First-principles data

Q: What does DFT (LDA) give for La2RuTiO6 (Fm-3m) (at 5 GPa) (remark: doubtful: the gap is so narrow that the bands may be crossed or inverted)?
A: The calculated smallest valence-to-conduction band gap at the same k-point is 1.009 eV.

Q: What does DFT-PBE give for a sheet of BiSbI6 (+1% uniaxial strain along a shortest lattice vector)?
A: The energy relative to the unstrained structure is 0.172 meV atom⁻¹ and the σ2D (uniaxial, tensile positive) is 0.097 N/m.

Task: estimate the DFT-PBE result for RuCoNiAl6 (P3m1) (remark: doubtful: it includes the strain energy of another functional's geometry).
Answer: E_form -0.34 eV/atom

Task: estimate the SCAN result for NaAu2 (Fd-3m) (pressure: 7.5 GPa) (remark: doubtful).
Answer: density of electronic states g(E) within roughly 0.2 eV on either side of the Fermi level 0.204 states/eV per atom

Task: estimate the DFT-PBEsol result for SrPdO2 (P4/mmm) ((100)-plane biaxial strain: +2%, cell clamped out of plane).
Answer: average nearest-neighbor distance 2.192 angstrom, shortest O–X distance (X in the first shell) 2.022 angstrom and d_max from O to its first coordination shell 2.062 angstrom

Task: estimate the DFT (LDA) result for MoReSe4 (P-6m2) (remark: doubtful: it includes the strain energy of another functional's geometry).
Answer: E_form -0.42 eV/atom

Experiment gives unstrained FeB (Pnma) an ordered moment of 1.1 μB (for Fe, 4 K, magnetisation).
Q: What does revPBE give for beta-FeB (biaxially strained by -2% in the (001) plane)?
A: The density of electronic states g(E) within roughly 0.2 eV on either side of the Fermi level is 0.803 states/eV per atom, the spin polarization ratio near the Fermi energy is -64.81 % and the maximum spin magnetic moment on a single atom is 1.242 Bohr magnetons.

In the lab, unstrained FeAl (Pm-3m) shows a volume of 12.32 Å³/atom (diffraction).
Task: estimate the MEAM (force field) result for FeAl (Pm-3m) (-2% biaxial strain in the (110) plane).
Answer: volume per atom 12.1 Å^3/atom

Q: What does DFT-PBEsol give for Mg6CoNi2 (P2)?
A: The net magnetization is 0.09 μB/atom.

In experiments on ZnSnN2 (Pna21), a = 5.954 Å (film, synchrotron XRD, on the paper's own axes).
Q: What does DFT (r2SCAN) give for orthorhombic ZnSnN2 (Pna2_1)?
A: The mass density is 6.517 g/cc, the average nearest-neighbor distance is 2.051 angstrom, the a-axis length is 5.854 angstrom, the lattice constant b is 6.738 angstrom, the c is 5.480 angstrom and the smallest separation between any tin atom and another atom is 2.061 angstrom.

Task: estimate the DFT (r2SCAN) result for Heusler LaAg2In.
Answer: density of electronic states g(E) within roughly 0.2 eV on either side of the Fermi level 0.367 states/eV per atom and Fermi velocity averaged over the Fermi surface 6.660 10⁵ m/s

Q: What does DFT-PBE give for a sheet of HfSSe?
A: The harmonic mean of the directional hole effective masses is 0.219 m₀.

Q: What does DFT-PBEsol give for MgGeO3 (C2/m)?
A: The smallest separation between any magnesium atom and another atom is 1.916 angstrom.

Q: What does DFT-PBEsol give for HfZrTi2N4 (Pmm2)?
A: The volume per atom is 10.5 Å^3/atom.

Task: estimate the DFT (r2SCAN) result for HfSnSe4 (R-3m) (pressure: 6 GPa).
Answer: density of electronic states g(E) within roughly 0.2 eV on either side of the Fermi level 0.496 states/eV per atom

Q: What does SevenNet-0 (machine-learned potential) give for CuMnSb (I-4m2) (ε_[110] = +2%, uniaxial)?
A: The energy relative to the unstrained structure is 1.114 meV atom⁻¹ and the stress along the uniaxial loading direction (positive for tension) is 0.979 GPa.